DFT results

Calculations on Al2 Sr1 Te4 in P4/nbm, No. 125 with DFT (PBE) yield an energy of formation of -0.85 eV/atom. Calculations on Al2 Ba2 Be4 O9 in P3, No. 143 with r2SCAN meta-GGA yield a volume of 11.0 Å³/atom. With r2SCAN+D3, we obtain for Se in Pm-3m, No. 221 a volume of 21.9 Å³/atom. In experiments on Se (P21/c), the volume is 28.47 Å³/atom (173 K, diffraction). Calculations on Ho1 N3 W1 in Pnma, No. 62 with DFT (PBE) yield an energy of formation of -0.95 eV/atom. Calculations on Mg5 Pb2 Se7 in R-3m, No. 166 with r2SCAN meta-GGA yield an energy of formation of -1.20 eV/atom. Calculations on Co1 F6 Ni1 in C2/m, No. 12 with r2SCAN+U yield a volume of 11.9 Å³/atom. Calculations on Au1 Be1 Rb1 S2 in Cccm, No. 66 with r2SCAN meta-GGA yield a volume of 23.0 Å³/atom. Calculations on Cu1 S3 Ta1 in Pnma, No. 62 with HSE06 hybrid DFT yield a calculated least direct gap of 1.06 eV. Experiment gives it a band gap of 1.24 eV (photoluminescence). Calculations on Al1 Fe1 Li2 O4 in P2/m, No. 10 with PET-OMat, Reuss's bound at 300 K (on a structure that the potential relaxed and DFT didn't) yield a Reuss bulk modulus at 300 K by a learned potential of 119 GPa. With r2SCAN+rVV10, we obtain for Cs1 Na1 Pt1 S2 in Cmc2_1, No. 36 an energy of formation of -1.01 eV/atom. With r2SCAN+rVV10, we obtain for C3 Cs1 Mn1 N3 in I4/mmm, No. 139 a largest atomic moment of 3.11 μB, a magnetisation of 0.00 T and a lead of parallel spins over the best other order of -36 meV per magnetic atom. With r2SCAN+rVV10, we obtain for Bi1 Br1 Pb1 Te2 in R-3m, No. 166 an energy of formation of -0.53 eV/atom. With HSE06+D3, we obtain for Cl3 Ge1 H4 Sb1 in P1, No. 1 a net moment of 0.00 μB/atom. Calculations on Ba1 Ni1 O2 in Pmmm, No. 47 with r2SCAN+U yield a largest atomic moment of 1.58 μB, a magnetisation of 0.00 T and a lead of parallel spins over the best other order of -130 meV per magnetic atom. Calculations on Pb1 Pt2 Sc2 in P4/mbm, No. 127 with r2SCAN meta-GGA yield a net moment of 0.00 μB/atom. With DFT (PBE), we obtain for Gd1 Pt1 in Fm-3m, No. 225 a net moment of 0.00 μB/atom. Experiment gives Gd1 Pt1 (Pnma) a net moment of 3.35 μB/atom (at 4.2 K, from the spontaneous magnetisation).